formula	symmetry	system	theory	IP [eV]	observed
BaPbSn2F8	-	free-standing 2D crystal	DFT (PBEsol)	5.99	-
CaHgF4 (100)	Cmmm	10.9 Å slab	DFT (PBE)	7.78	-
InGa3AlP5	R3m	(11-20) surface, 5.9 Å film	HSE06 hybrid DFT	5.89	-
orthorhombic GeSe	-	free-standing 2D crystal, 1 layer thick	HSE06@PBE	4.73	GeSe (orthorhombic (GeS-type, Pnma)): ionisation energy 5.47 eV (photoemission)